DFT results

PbSn5Se6 (space group C2/m) by SCAN+rVV10 -> volume per atom 27 Å3/atom
monoclinic CuO₃Ta (space group C2/m) by DFT (PBEsol) -> volume per atom 14 Å3/atom
monoclinic Nb₂PdS₄Se₂ (space group C2/m), uniaxial [010] strain of +1% by HSE06+D3(BJ) -> volume per atom 19 Å3/atom
tetragonal Cu₄IrRh (space group P4/mmm) by HISS -> volume per atom 13 Å3/atom
HfTiRu2 (space group Fm-3m), -1.2% biaxial strain in the (001) plane by DFT (PBEsol) -> volume per atom 15 Å3/atom
tetragonal Cs₄LiNa₃Se₄ (space group I4̄2m) by PET-OMAD-S+D3(BJ) (machine-learned potential) -> volume per atom 29 Å3/atom
R-Nb₂O₅ (space group C2/m) by TM -> volume per atom 14 Å3/atom [measured: volume 14.64 Å³/atom (diffraction)]
KLa2TaS4O2 (space group P-1) by r2SCAN meta-GGA -> volume per atom 23 Å3/atom
cubic FeRuSnZr (space group F4̄3m), uniaxial [110] strain of +1.6% by r2SCAN+rVV10 -> volume per atom 16 Å3/atom
cubic CCu₂Ni₆ (space group Fm3̄m) by HSE06 hybrid DFT -> volume per atom 10 Å3/atom
orthorhombic IrV₅ (space group Cmmm) by r2SCAN+SOC -> volume per atom 13 Å3/atom
Na2ThAs2 (space group P-3m1) by PET-OMat-S (machine-learned potential) -> volume per atom 27 Å3/atom
trigonal Cd₄Se₅TeZn₂ (space group P3m1), at 0.5 gigapascals by DFT (PBEsol) -> volume per atom 27 Å3/atom
tetragonal Ca₂CuF₂O₂ (space group I4/mmm) by SevenNet-l3i5 (machine-learned potential) -> volume per atom 13 Å3/atom
Fe7Al2 (space group P-3m1), +1.2% biaxial strain in the (0001) plane by HSE12s -> volume per atom 14 Å3/atom
rhombohedral InLaNi₂ (space group R3̄m) by r2SCAN+SOC -> volume per atom 20 Å3/atom